First-principles data

[PW91] NaCrSe2 [R-3m, #166], +3% biaxial strain parallel to (0001): magnetization M = 0.8 μ_B/atom; vs experimental value: unstrained NaCrSe2 (R-3m): saturation moment per atom 0.75 μB (single crystal, in a saturating field, 2 K, SQUID magnetometry)
[SevenNet-l3i5 (machine-learned potential)] LaBiScAlO6 [I-4]: heat of formation = -2.8 eV per atom
[PBEsol] spinel HgCr2S4, uniaxial [110] strain of -1%: mass density = 5.487 g/cm³, average nearest-neighbor distance = 2.396 angstrom, smallest first-neighbour distance of sulfur = 2.378 angstrom, longest center-to-vertex distance in the S coordination polyhedron = 2.494 angstrom, strain averaged over the two transverse directions = 0.338 %; vs experimental value: unstrained HgCr2S4 (spinel, Fd-3m): density 5.32 g/cm³
[MACE-MPA-0 (machine-learned potential)] La2ScNbO7 [Ama2, #40]: volume = 14 Å3/atom
[PBE] SiZrO4 [R-3m, #166] (remark: doubtful: it includes the strain energy of another functional's geometry): heat of formation = -2.4 eV per atom; vs experimental value: SiZrO4 (phase not stated): formation enthalpy -2033.4 kJ/mol (298 K)
[SevenNet-0 (machine-learned potential)] wurtzite CdTe [P63mc], -3% biaxial strain in the (0001) plane, other dimensions held: strain energy = 16.96 meV/atom, half-trace of the in-plane stress tensor (compression negative) = -2.611 GPa
[optB88-vdW] Al2AsN [Cm, #8], +1% equibiaxial strain in (010), other strain components zero: DOS within ~0.2 eV of EF = 0.043 states/eV per atom
[PBEsol] Mg4CdSnO6 [P-3m1], on the lattice of Mg4CdZnO6: average nearest-neighbor distance = 2.108 angstrom, mean distance between the tin site and the 6 closest atoms = 2.429 angstrom
[LDA+U] Pb2HfTiO6 [P4mm, #99]: directionally averaged hole effective mass (harmonic mean) = 0.485 m0
[PBEsol] BaPbSn2O6 [P4/mmm, #123] (remark: without LO-TO splitting): highest optical phonon frequency at Γ = 717 cm^-1
[PBEsol] Fe3Co2Ni [P-3m1, #164]: magnetization M = 2.1 μ_B/atom
[PBE] Ga2Al2N3As [P3m1, #156], uniaxial [11-20] strain of -1%: a = 3.316 angstrom, cell parameter along the c axis = 11.42 angstrom, mass density = 4.764 g/cm³, average nearest-neighbor distance = 2.010 angstrom, smallest first-neighbour distance of gallium = 1.991 angstrom, longest center-to-vertex distance in the Ga coordination polyhedron = 2.015 angstrom
[PBE+U] K3VB2O6 [Pnnm, #58]: highest spin moment of any atom = 1.890 Bohr magnetons
[PBE] InScAl2O6 [P21/c, #14], -0.5% biaxial strain parallel to (001): computed electronic band gap = 2.0 eV
[PBEsol] BaIn [Pm-3m, #221] (remark: without LO-TO splitting): highest optical phonon frequency at Γ = 94 cm^-1
[r2SCAN] AgAuCrO3 [C2/c]: magnetization M = 0.3 μ_B/atom
[PBE] AuAg3 [R-3m, #166]: heat of formation = 0.0 eV per atom
[PBE] CaSrTi2O6 [P4mm, #99], +1.5% biaxial strain parallel to (001): volume = 12 Å3/atom
[PW91] La2PN [P4/mmm]: heat of formation = -1.2 eV per atom
[PET-OMat-S (machine-learned potential)] Bi2O2Se [I4/mmm, #139], +1.5% uniaxial deformation along [001], cell otherwise fixed (remark: without LO-TO splitting): highest optical phonon frequency at Γ = 411 cm^-1
[revPBE] TaCr3Si4 [R3, #146], uniaxial [0001] strain of +1%: DOS within ~0.2 eV of EF = 0.921 states/eV per atom, strain energy = 1.136 meV/atom, σ (uniaxial, tension positive) = 2.615 GPa
[PBEsol] SbGa2PAs2 [Imm2, #44]: lowest optical phonon frequency at Γ (imaginary shown as negative) = 33.23 cm^-1
[PBEsol] LaSnPb2 [P4/mmm, #123]: heat of formation = -0.5 eV per atom
[PBE] YSc2Al2N5 [R-3m, #166]: computed electronic band gap = 0.5 eV
[rSCAN] Sc3C2Cl [P-3m1, #164]: conduction-band effective mass = 0.41 m0
[SCAN] Zr2TiPtSi4 [Pm], +2% biaxial strain in the (001) plane: computed electronic band gap = 0.0 eV
[LDA] Al2AsSb [P-4m2, #115]: volume = 26 Å3/atom
[PBE] B3AlP3Sb [Amm2]: mass density = 3.732 g/cm³, average nearest-neighbor distance = 2.084 angstrom, a = 3.277 angstrom, cell parameter along the b axis = 7.415 angstrom, cell parameter along the c axis = 10.04 angstrom, mean distance between the boron site and the 4 closest atoms = 2.106 angstrom
[PBE] YIn2Al2N5 [Cm, #8], uniaxial [010] strain of -1%: computed minimum direct band gap = 1.269 eV
[HSE06@PBE] cubic HfO2 [Fm-3m]: computed electronic band gap = 5.5 eV; vs experimental value: HfO2 (monoclinic, P21/c): band gap 5.7 eV
[MACE-MPA-0 (machine-learned potential)] Cu3Au-type Ni3Mn, -1% biaxial strain parallel to (111): volume = 11 Å3/atom; vs experimental value: unstrained Ni3Mn (Pm-3m): volume 11.60 Å³/atom (diffraction)
[PBE] BiVO4 [Cmmm, #65] (remark: without LO-TO splitting): highest optical phonon frequency at Γ = 666 cm^-1; vs experimental value: BiVO4 (monoclinic scheelite (clinobisvanite), C2/c): highest zone-centre phonon 826 cm⁻¹ (powder, Raman spectroscopy)